DFT results

formula	space group	case	functional	remark	result	experiment
ordered Zr0.5Ti0.5Ni	Pm	-	PET-OMat-S (machine-learned potential)	doubtful; without LO-TO splitting	highest Γ-point phonon frequency 234 cm-1	-
ordered Mg0.5Cd0.25Zn0.25S	Cm	-	DFT-PBE	-	mean atomic volume 23 Å³/atom	-
La2ScRuO6	Fm-3m	-	rSCAN	-	electronic density of states near the Fermi level (within about 0.2 eV) 0.310 states/eV per atom; spin polarization near the Fermi level -99.64 %; maximum spin magnetic moment on a single atom 0.798 Bohr magnetons	-
TiSiO4	P-421m	-	SevenNet-0 (machine-learned potential)	-	mean atomic volume 9 Å³/atom	-
La5Pb3	P63/mcm	fixed La5Sn3 cell	PBE+D3(BJ)	-	calculated band gap 0.0 eV	-
ordered W0.5Mo0.5O3	-	two-dimensional crystal, +1% in-plane biaxial strain	DFT-HSE06	-	calculated band gap 2.7 eV	-
tetragonal NaNbO3	P4/mbm	-	DFT-PBEsol	-	mean atomic volume 12 Å³/atom	NaNbO3 (Pbcm): volume 11.88 Å³/atom (diffraction)
ordered Mg0.25Cd0.5Zn0.25O	P3m1	-	DFT-PBE	-	mean atomic volume 14 Å³/atom	-
PbSiCSn	P3m1	-	DFT-r2SCAN	-	DOS(E_F) 0.261 states/eV per atom	-
MoN	P63/mmc	(0001) in-plane biaxial strain of +2%	DFT-PBEsol	-	DOS(E_F) 0.412 states/eV per atom; ΔE vs. the undeformed cell 17.27 meV per atom; average in-plane stress (tensile positive) 13.72 GPa	-
W3Mn3B4	Amm2	+3% uniaxial strain along [001]	PW91	-	electronic density of states near the Fermi level (within about 0.2 eV) 0.496 states/eV per atom; spin polarization near the Fermi level 8.45 %; maximum spin magnetic moment on a single atom 2.321 Bohr magnetons	-
YSc2Al3N6	C2/m	+2% biaxial strain in the (001) plane	DFT-PBEsol	-	mean atomic volume 11 Å³/atom	-
Sb2AlP2As	P3m1	-	PET-MAD-S 1.6 (machine-learned potential)	-	formation energy -0.1 eV/atom	-
MoTe2	-	two-dimensional crystal, uniaxially strained in-plane by +4.5%, normal to a shortest lattice vector, remaining dimensions unchanged	PW91	-	IP 5.0 eV	-
WReS2Te2	P-6m2	-	DFT-r2SCAN	-	electronic density of states near the Fermi level (within about 0.2 eV) 0.284 states/eV per atom	-
Ti3SiO4	Imm2	-	DFT-PBEsol	-	formation energy -2.2 eV/atom	-
LaAgOS	P3m1	(0001) in-plane biaxial strain of +0.8%	HSE06@PBE	-	calculated direct gap E_g,dir 1.367 eV	-
rocksalt HfN	-	(111) in-plane biaxial strain of +1.2%	PET-OMat-S (machine-learned potential)	-	ΔE vs. the undeformed cell 4.113 meV per atom; average in-plane stress (tensile positive) 4.717 GPa	-
IrPtP2F2	P3m1	at a pressure of 1.5 GPa	rev-vdW-DF2	-	mean atomic volume 16 Å³/atom	-
HfV3O8	C2/m	-	DFT-r2SCAN	-	net spin moment 0.2 μB/atom	-
KV2O5	Pmmn	-	DFT-PBE	doubtful: a reported test of magnetic order or of stability may not show what is said of it	net spin moment 0.1 μB/atom	-
ordered Hf0.5Zr0.5TaSe4	P2/m	(001) in-plane biaxial strain of +1.5%	r²SCAN+D3(BJ)	-	longest center-to-vertex distance in the Zr coordination polyhedron 2.693 Å; strain component in the direction normal to (001) -0.680 %	-
Pb2FeNbO6	P4/mmm	+1.6% strain along the [001] axis, no transverse cell relaxation	PET-OMat-S (machine-learned potential)	-	ΔE vs. the undeformed cell 2.335 meV per atom; uniaxial normal stress (compression negative) 3.434 GPa	-
WSe3	P4/ncc	(001) in-plane biaxial strain of -0.5%	optB88-vdW	-	effective mass of electrons 0.38 m_0	-